{"formula": "zinc-blende BeSe", "case": "-0.75% biaxial strain in the (001) plane", "xc": "PET-MAD-S 1.6 (machine-learned potential)", "energy difference ΔE with respect to the unstrained lattice [meV atom⁻¹]": 0.807, "average in-plane stress (tensile positive) [GPa]": -1.045}
{"formula": "3C-SiC", "sg": "F4̄3m", "xc": "MS2", "calculated energy gap [eV]": 1.67, "experiment": "band gap 2.2 eV (3C, 298 K)"}
{"formula": "rhombohedral AlZrC₂", "sg": "R3̄m", "case": "on the lattice of HfZrC2", "xc": "PBEsol", "density of states within about 0.2 eV of the Fermi energy [states/eV per atom]": 0.567, "⟨vF⟩ [10⁵ m/s]": 4.428, "ħω_p (directional average) [eV]": 5.351, "intraband plasma frequency ωp (E ∥ ab) [eV]": 5.686, "c-axis Drude plasma frequency [eV]": 4.609, "(ρλ)_avg over directions [10⁻¹⁶ Ω m²]": 8.841}
{"formula": "AlB2-type TaB₂", "case": "+3.6% shear strain between [1-100] and [0001]", "xc": "r2SCAN", "density of states within about 0.2 eV of the Fermi energy [states/eV per atom]": 0.313, "⟨vF⟩ [10⁵ m/s]": 9.068, "ħω_p (directional average) [eV]": 9.232, "(ρλ)_avg over directions [10⁻¹⁶ Ω m²]": 5.830, "energy difference ΔE with respect to the unstrained lattice [meV atom⁻¹]": 8.350, "shear stress σs [GPa]": 8.067}
{"formula": "Pd2Si", "sg": "Fm-3m", "xc": "LDA", "formation enthalpy [eV/atom]": -0.66, "experiment": "Pd2Si (P-62m): formation enthalpy -240 kJ/mol (298 K)"}
{"formula": "ferroelectric NaNO₂", "case": "+2.25% shear strain between [010] and [100]", "xc": "r2SCAN", "calculated energy gap [eV]": 2.75, "experiment": "unstrained NaNO2 (Imm2): optical gap 3.14 eV (single crystal, 298 K, approximate, optical absorption edge)"}
{"formula": "VTaC2", "sg": "P-6m2", "xc": "AM05", "average volume per atom [A^3/atom]": 11.7}
{"formula": "half-Heusler MgPdSb", "sg": "F4̄3m", "xc": "PET-OMAD-S (machine-learned potential)", "average volume per atom [A^3/atom]": 20.5}
{"formula": "B1 LiCl", "case": "at 6 GPa", "xc": "HSE03", "calculated energy gap [eV]": 8.04, "experiment": "LiCl (Fm-3m) at ambient pressure: band gap 9.5 eV (approximate, exciton absorption not clearly separated, optical absorption)"}
{"formula": "antifluorite Rb₂S", "sg": "Fm3̄m", "case": "+1.5% uniaxial strain along [001]", "xc": "PBEsol", "average volume per atom [A^3/atom]": 37.5, "experiment": "unstrained Rb2S (Fm-3m): volume 37.31 Å³/atom (diffraction)"}
{"formula": "tetragonal SnSi₂", "sg": "I4̄m2", "xc": "HSE03", "calculated lowest direct bandgap [eV]": 0.678}
{"formula": "α-NiS", "sg": "P6₃/mmc", "xc": "r2SCAN", "intrinsic resistivity at 300 K [uOhm cm]": 42.2}
{"formula": "zinc-blende ZnO", "case": "-1.2% uniaxial strain along [110]", "xc": "PBEsol on HSE06 bands+SOC", "electron mobility (directional average, 300 K) [cm²/Vs]": 312.1, "μe along the stress axis at room temperature [cm²/Vs]": 306.9, "electron mobility μe at room temperature averaged over directions normal to the stress axis [cm²/Vs]": 314.6, "experiment": "unstrained ZnO (wurtzite, P63mc): electron mobility 200 cm²/(V s) (bulk)"}
{"formula": "cubic AlAs", "case": "at 4 GPa", "xc": "r2SCAN", "average volume per atom [A^3/atom]": 21.8, "experiment": "AlAs (F-43m) at ambient pressure: volume 22.67 Å³/atom (diffraction)"}
{"formula": "delafossite YCuO₂", "sg": "R3̄m", "xc": "PBEsol", "remark": "doubtful", "isotropically averaged linear thermal expansion coefficient (TEC) at room temperature [ppm/K]": 1.688, "linear thermal expansion coefficient parallel to the c axis at room temperature [ppm/K]": 0.011}
{"formula": "tetragonal InGaAl₂N₄", "sg": "I4̄", "xc": "PET-OMAD-S (machine-learned potential)", "formation enthalpy [eV/atom]": -0.87}